Computed values

r²SCAN run on RbLiCoH5 [Pmmm] finished: formation enthalpy = -0.19 eV atom⁻¹
r²SCAN run on CaIrO3-type NaOsO3 finished: highest magnetic moment on any atom = 1.17 μ_B, saturation magnetisation μ_0M_s = 0.00 T, FM stabilisation energy against the most favourable competing order = -95 meV per magnetic atom [expt.: NaOsO3 (perovskite, Pnma): ordered moment = 1 μB (for Os)]